First-principles data

vacancy-ordered double perovskite Rb2PdBr6 (space group Fm-3m) / r2SCAN+rVV10 / heat of formation: -1.15 eV per atom
Cd2SeI2 (space group R-3m) / r2SCAN+rVV10 / heat of formation: -0.68 eV per atom
monoclinic NaAsF6 (space group C2, #5) / r²SCAN / heat of formation: -2.53 eV per atom
orthorhombic BiBrF2 (space group Pmmn, #59) / r2SCAN+rVV10 / heat of formation: -1.99 eV per atom
orthorhombic AlLiO2 (space group Pna21, #33) / r²SCAN / heat of formation: -2.96 eV per atom [observed: AlLiO2 (P41212): formation enthalpy -1190 kJ/mol (298 K, Kubaschewski's thermochemical tables)]
orthorhombic K2BC3N3 (space group Fdd2, #43) / r2SCAN+rVV10 / heat of formation: -0.30 eV per atom
tetragonal GaCuGeTe4 (space group I-4, #82) / r2SCAN+rVV10 / heat of formation: -0.21 eV per atom
AuTl (space group Fm-3m) / r2SCAN+rVV10 / heat of formation: 0.03 eV per atom
Ruddlesden-Popper Sr2SnO4 (space group I4/mmm) / r²SCAN / heat of formation: -2.64 eV per atom
K4CaBi2 (space group R-3m) / r2SCAN+rVV10 / heat of formation: -0.52 eV per atom
ScPoBr (space group Pmmn) / r2SCAN+D4 / heat of formation: -1.47 eV per atom
trigonal Cd2Bi2S3I4 (space group P-3m1, #164) / r2SCAN+D4 / heat of formation: -0.57 eV per atom
monoclinic RhTe3 (space group C2/m, #12) / DFT-LDA / heat of formation: -0.31 eV per atom
TiSnS2 (space group R-3m) / r2SCAN+rVV10 / heat of formation: -1.14 eV per atom
half-Heusler RhScTe / optB86b-vdW / heat of formation: -1.07 eV per atom
monoclinic HfCs2Cl4F2 (space group C2/m, #12) / r2SCAN+rVV10 / heat of formation: -2.84 eV per atom
tetragonal HfBa3S5 (space group I4/mcm, #140) / r2SCAN+rVV10 / heat of formation: -2.28 eV per atom
rhombohedral Cd2AgIO6 (space group R3, #146) / r²SCAN / heat of formation: -0.73 eV per atom
Ta2O3(SeO4)2 (space group R-3m) / r2SCAN+rVV10 / heat of formation: -1.76 eV per atom
La3Pt4 (space group I-43d), no spin / r²SCAN / heat of formation: -1.17 eV per atom
cubic BiTlCs2F6 (space group Fm-3m, #225) / r²SCAN / heat of formation: -2.60 eV per atom
orthorhombic Au2Tl2SiS4 (space group Ibam, #72) / r²SCAN / heat of formation: -0.47 eV per atom
Na2UO4 (space group Pbam) / r²SCAN / heat of formation: -2.82 eV per atom [observed: formation enthalpy -1892.4 kJ/mol (α, 298.15 K, solution calorimetry)]
cubic AlAg2Li (space group Fm-3m, #225) / r²SCAN / heat of formation: -0.22 eV per atom
orthorhombic In2AsSeBr (space group Cmc21, #36) / HSE / heat of formation: -0.60 eV per atom
rhombohedral InMnAsSe (space group R3m, #160) / r²SCAN / heat of formation: -0.61 eV per atom
LiP2 (space group C2/m) / r²SCAN / heat of formation: -0.41 eV per atom
hexagonal Au5Rb (space group P6/mmm, #191) / r²SCAN / heat of formation: -0.21 eV per atom
monoclinic BiTeO3F (space group P21/c, #14) / r2SCAN+D4 / heat of formation: -1.53 eV per atom
monoclinic TiBa2OF6 (space group Cc, #9) / r²SCAN / heat of formation: -3.99 eV per atom
KC2N3 (space group C2/c) / HSE06+D3 / heat of formation: -0.22 eV per atom
VSbO4 (space group P21/m) / r2SCAN+rVV10 / heat of formation: -2.09 eV per atom